Computed values

When Ru (P63/mmc) at ambient pressure is measured, the volume is 13.57 Å³/atom (diffraction). We ran DFT (PBE) on hcp Ru [P63/mmc] (at 4 GPa) and found that its volume is 13.6 Å³/atom.

We ran r2SCAN meta-GGA on monoclinic S₃SeZn₄ [Pm, no. 6] and found that its volume is 20.3 Å³/atom.

When tetragonal HfO₆Sr₂Zr [I4/m, no. 87] is calculated with PBE+U, the volume is 14.1 Å³/atom.

When rhombohedral HgPbSeTe [R3m, no. 160] is calculated with DFT (PBEsol), the volume is 27.6 Å³/atom.

Experiment gives unstrained LiAlO2 (P41212) a volume of 10.52 Å³/atom (diffraction). We ran MACE-MPA-0 (machine-learned potential) on alpha-LiAlO2 [R-3m] (-0.75% biaxial strain in the (0001) plane) and found that its volume is 8.2 Å³/atom.

In experiments on TaVO5 (Pnma), the volume is 16.19 Å³/atom (diffraction). When TaVO5 [P21/m] is calculated with PET-OMat-S (machine-learned potential), the volume is 13.3 Å³/atom.

When orthorhombic AlB₅Sb₆ [Amm2, no. 38] is calculated with PBE+D3(BJ), the volume is 23.0 Å³/atom.

When rhombohedral C₃Si₃Sn₂ [R3m, no. 160] is calculated with DFT (PBE), the volume is 15.9 Å³/atom.

In experiments on BCr (Cmcm), the volume is 8.55 Å³/atom (diffraction). We ran DFT (PBEsol) on tetragonal BCr and found that its volume is 8.1 Å³/atom.

We ran SevenNet-0 (machine-learned potential) on trigonal Cu₂MgO₄Si [P-3m1, no. 164] (at 6 GPa) and found that its volume is 10.4 Å³/atom.

We ran GFN1-xTB (tight binding) on rhombohedral C₄NbTi₃ [R-3m, no. 166] (+2% biaxial strain in the (0001) plane) and found that its volume is 9.6 Å³/atom.

We ran PET-MAD-S 1.6 (machine-learned potential) on tetragonal HfN₅Zr₄ [I4/m, no. 87] (-0.5% uniaxial strain along [001]) and found that its volume is 12.0 Å³/atom.

When K2CaH2Br2 [P4/mmm] is calculated with PBE+D3(BJ), the volume is 28.0 Å³/atom.

When rhombohedral Co₃NiSi₈ [R-3m, no. 166] (+2% biaxial strain in the (10-10) plane) is calculated with GFN1-xTB (tight binding), the volume is 14.2 Å³/atom.

We ran rev-vdW-DF2 on MnGeSSe [Pm] and found that its volume is 19.8 Å³/atom.

Experimentally, LaZn2 (Imma) at ambient pressure has a volume of 23.00 Å³/atom (diffraction). When orthorhombic LaZn₂ [Imma, no. 74] (at 4 GPa) is calculated with r2SCAN meta-GGA, the volume is 20.4 Å³/atom.

We ran DFT (PBE) on trigonal Ge₂PbSi [P3m1, no. 156] (-1.5% biaxial strain in the (0001) plane) and found that its volume is 26.5 Å³/atom.

When tetragonal GeO₂Sn [P4/nmm, no. 129] (-1.5% biaxial strain in the (001) plane) is calculated with DFT-LDA, the volume is 14.7 Å³/atom.

When orthorhombic Fe₆Si₆Ti [Cmmm, no. 65] is calculated with DFT (PBE) (remark: doubtful), the volume is 12.2 Å³/atom.

Experiment gives Fe (Fm-3m) a volume of 11.58 Å³/atom (diffraction). We ran r2SCAN meta-GGA on cubic Fe [Fm-3m, no. 225] (remark: doubtful) and found that its volume is 9.9 Å³/atom.

When orthorhombic CCrSbV₂ [Cmcm, no. 63] is calculated with DFT (PBE), the volume is 13.5 Å³/atom.

We ran r2SCAN+rVV10 on rhombohedral GaPbTe [R-3m, no. 166] (-1.5% biaxial strain in the (0001) plane) and found that its volume is 31.2 Å³/atom.

We ran SevenNet-l3i5 (machine-learned potential) on L12 AlCo₃ and found that its volume is 11.4 Å³/atom.

When rhombohedral Si₃Sn [R3m, no. 160] (+1.5% uniaxial strain along [0001]) is calculated with GFN1-xTB (tight binding), the volume is 24.3 Å³/atom.